1. zinc oxide (ZnO), +1.2% biaxial strain in the (0001) plane: rigid-ion Morse (force field) energy relative to the unstrained cell 1.844 meV/atom, mean in-plane stress, positive in tension 2.058 GPa
2. ordered In₀.₂₅Al₀.₇₅P in P-43m: HSE06@PBE calculated smallest direct gap 2.404 eV
3. ordered K₀.₇₅Li₀.₂₅Br in Pm-3m: PBE+D3 hole mass (harmonic mean over directions) 1.253 m_e, shear modulus (Hill average) 8.65 GPa, Young's modulus (Hill average) 22.16 GPa, highest zone-centre vibration of the computed cell 150.3 cm⁻¹, Poisson's ratio (Hill average) 0.281, longitudinal speed of sound in a polycrystal 3.202 km/s
4. rhodium (Rh): r²SCAN volume 13.8 Å³ per atom [experiment: volume 13.75 Å³/atom (diffraction)]
5. Rb in Im-3m, -0.8% biaxial strain in the (001) plane: LDA (remark: doubtful: the k-mesh, or the interpolation on it, may be too coarse) volume 78.5 Å³ per atom [experiment: unstrained Rb (Im-3m): volume 88.23 Å³/atom (77 K, diffraction)]
6. hexagonal titanium diboride: WC density of states within about 0.2 eV of the Fermi level 0.131 states/eV per atom
7. ZnTe in F-43m: PBEsol shear modulus (Hill average) 24.16 GPa, Young's modulus (Hill average) 62.62 GPa, elastic constant C11 72.13 GPa, elastic constant C12 40.65 GPa, elastic constant C44 32.20 GPa, Poisson's ratio (Hill average) 0.296 [experiment: shear modulus 23.4 GPa, Young's modulus 60 GPa (polycrystal, 298 K), C11 71.3 GPa (300 K), C12 40.7 GPa (300 K), C44 31.15 GPa (cubic, single crystal, 298 K), Poisson's ratio 0.3 (isotropic average of measured elastic constants)]
8. 2H-tin disulfide in P-3m1, +1.6% biaxial strain in the (0001) plane: PBE+D3 volume 23.9 Å³ per atom